Computed values

We ran DFT-r2SCAN on RbBiF4 in P2_1/m and found that its formation energy per atom is -2.75 eV atom⁻¹. We ran DFT-r2SCAN on Ra2PdAg in Amm2 and found that its formation energy per atom is -0.34 eV atom⁻¹. We ran DFT-r2SCAN on ThIrP in I41md and found that its formation energy per atom is -1.40 eV atom⁻¹. When AlOF in Fddd is calculated with DFT-r2SCAN, the formation energy per atom is -3.39 eV atom⁻¹. When PbAc2I2 in P-3m1 is calculated with vdW-DF-cx, the formation energy per atom is -1.11 eV atom⁻¹. We ran DFT-r2SCAN on BaY2BeO5 in I4/mcm and found that its formation energy per atom is -3.41 eV atom⁻¹. When Cs2SnO2 in P-1 is calculated with r2SCAN+rVV10, the formation energy per atom is -1.57 eV atom⁻¹. When Zr4N5 in C2/m is calculated with DFT-r2SCAN, the formation energy per atom is -1.84 eV atom⁻¹. When MoAl6 in Cmcm is calculated with DFT-r2SCAN, the formation energy per atom is -0.11 eV atom⁻¹. Experimentally, MoC (P-6m2) has a formation enthalpy of -8.4 kJ/mol (simple hexagonal, 298 K). When gamma-MoC is calculated with DFT-r2SCAN, the formation energy per atom is -0.16 eV atom⁻¹. In experiments on AlOCl (Pmmn), the formation enthalpy is -794.8 kJ/mol (powder, 298 K, solution calorimetry). When AlOCl in Pmmn is calculated with DFT-r2SCAN, the formation energy per atom is -2.63 eV atom⁻¹. Experiment gives Au2Pb (Fd-3m) a formation enthalpy of -1.2 kJ/mol (MgCu2 type (C15), 298 K). When Au2Pb in Fd-3m is calculated with DFT-r2SCAN, the formation energy per atom is -0.06 eV atom⁻¹. We ran r2SCAN+rVV10 on V2MoO8 in Pmn21 and found that its formation energy per atom is -2.33 eV atom⁻¹. We ran r2SCAN+rVV10 on Zn2GeS4 in I-42m and found that its formation energy per atom is -0.72 eV atom⁻¹. We ran DFT-r2SCAN on LaPt3S4 in Pm-3n and found that its formation energy per atom is -1.08 eV atom⁻¹. We ran r2SCAN+rVV10 on LiAsTeO6 in P312 and found that its formation energy per atom is -1.43 eV atom⁻¹. When URuAl in P-62m (ISPIN = 1) is calculated with DFT-r2SCAN, the formation energy per atom is -0.33 eV atom⁻¹. When elpasolite Na2LiAlH6 is calculated with DFT-r2SCAN, the formation energy per atom is -0.31 eV atom⁻¹. When BaS2 in C2/c is calculated with r2SCAN+rVV10, the formation energy per atom is -1.69 eV atom⁻¹. When Tb5Ni2Te2 in Cmcm is calculated with DFT-r2SCAN, the formation energy per atom is -0.77 eV atom⁻¹. When Li4BaNi in P4/nbm is calculated with DFT-r2SCAN, the formation energy per atom is 0.15 eV atom⁻¹. When CsBaPt4 in F-43m is calculated with DFT-r2SCAN, the formation energy per atom is -0.47 eV atom⁻¹. We ran DFT-r2SCAN on MoIrSi in Pnma and found that its formation energy per atom is -0.57 eV atom⁻¹. We ran r2SCAN+rVV10 on Li2PdCl6 in Fddd and found that its formation energy per atom is -1.31 eV atom⁻¹. When cubic RbTaO3 is calculated with DFT-r2SCAN, the formation energy per atom is -2.83 eV atom⁻¹. We ran r2SCAN+rVV10 on NaScZrTe4 in R3m and found that its formation energy per atom is -1.19 eV atom⁻¹. When La3MgO5Cl in P4/nmm is calculated with DFT-r2SCAN, the formation energy per atom is -3.39 eV atom⁻¹. When Y2PoO2 in C2/c is calculated with DFT-HSE06, the formation energy per atom is -3.05 eV atom⁻¹. We ran DFT-r2SCAN on ThRuSi in P4/nmm and found that its formation energy per atom is -0.85 eV atom⁻¹. When CdGa2Se2S2 in R-3m is calculated with HSE06+D3, the formation energy per atom is -0.73 eV atom⁻¹. We ran rev-vdW-DF2 on PdAu2TiO6 in P-1 and found that its formation energy per atom is -1.04 eV atom⁻¹. When Ba2ScO2(BO3) in Pnma is calculated with DFT-r2SCAN, the formation energy per atom is -3.21 eV atom⁻¹.